Computed values

r²SCAN run on Mg2Au2Zn in P4/mbm finished: average volume per atom = 18 Å³ per atom
r2SCAN+rVV10 run on RbBi3S5 in Pnma finished: average volume per atom = 28 Å³ per atom; vs experiment: RbBi3S5 (Pnnm): volume = 27.56 Å³/atom (diffraction)
r2SCAN+rVV10 run on cubic Te3Y4 in No. 220 finished: average volume per atom = 27 Å³ per atom
r2SCAN+rVV10 run on tetragonal Br10K3ORe2 in No. 97 finished: average volume per atom = 29 Å³ per atom
r²SCAN run on La3Al2 in P4/mbm finished: average volume per atom = 32 Å³ per atom
r²SCAN run on Hf5NbN6 in C2/m finished: average volume per atom = 11 Å³ per atom
r²SCAN run on rhombohedral Zn7Zr2 in No. 166 finished: average volume per atom = 16 Å³ per atom
r²SCAN run on orthorhombic Au3GeY4 in No. 25 finished: average volume per atom = 24 Å³ per atom
r2SCAN+rVV10 run on tetragonal GaN5O14 in No. 82 finished: average volume per atom = 12 Å³ per atom; vs experiment: GaN5O14 (C2): volume = 12.78 Å³/atom (173 K, diffraction)
r²SCAN run on monoclinic AgO6TiW in No. 15 finished: average volume per atom = 12 Å³ per atom
r²SCAN run on La2AgC in Cmcm finished: average volume per atom = 24 Å³ per atom
r²SCAN run on tetragonal CaGa2Pt2 in No. 139 finished: average volume per atom = 18 Å³ per atom
r2SCAN+U run on orthorhombic Ag3Cl8U in No. 21 finished: average volume per atom = 29 Å³ per atom
r²SCAN run on tetragonal AsCu2NaSe4 in No. 121 finished: average volume per atom = 24 Å³ per atom
r²SCAN run on cubic CrFeGeMn in No. 216 finished: average volume per atom = 13 Å³ per atom
r²SCAN run on monoclinic Ag2O6RuSr2 in No. 12 finished: average volume per atom = 18 Å³ per atom
r²SCAN run on monoclinic Ni2Ti5 in No. 15 finished: average volume per atom = 15 Å³ per atom
r²SCAN run on monoclinic Al4Gd3O12Sm in No. 6 finished: average volume per atom = 10 Å³ per atom
r²SCAN run on hexagonal Ca5O12P3 in No. 176 finished: average volume per atom = 13 Å³ per atom
r²SCAN run on cubic IrRhSnZr in No. 216 finished: average volume per atom = 17 Å³ per atom
r²SCAN run on orthorhombic Ir2Mg2PtY3Zn in No. 38 finished: average volume per atom = 20 Å³ per atom
r2SCAN+U run on monoclinic LiMn3O12P3 in No. 15 finished: average volume per atom = 11 Å³ per atom
r²SCAN run on orthorhombic Ge2PtY3 in No. 62 finished: average volume per atom = 23 Å³ per atom
r²SCAN run on rhombohedral N8Np3PaSr4 in No. 166 finished: average volume per atom = 17 Å³ per atom
r2SCAN+rVV10 run on monoclinic Cl6Cs2Cu2Sr in No. 12 finished: average volume per atom = 30 Å³ per atom
r²SCAN run on orthorhombic As2SSc5 in No. 62 finished: average volume per atom = 19 Å³ per atom
r2SCAN+rVV10 run on rhombohedral La3Pt2 in No. 166 finished: average volume per atom = 31 Å³ per atom
r²SCAN run on Y3Rh2Cu in P-3m1 finished: average volume per atom = 20 Å³ per atom
r²SCAN run on CsK4ReO6 in C2/m finished: average volume per atom = 18 Å³ per atom
r2SCAN+rVV10 run on tetragonal ordered AgI0.5Br0.25Cl0.25 in No. 121 finished: average volume per atom = 28 Å³ per atom
r²SCAN run on triclinic BrF3FrSb in No. 2 finished: average volume per atom = 26 Å³ per atom
r2SCAN+rVV10 run on K2Cd2Te2Se in C2/m finished: average volume per atom = 34 Å³ per atom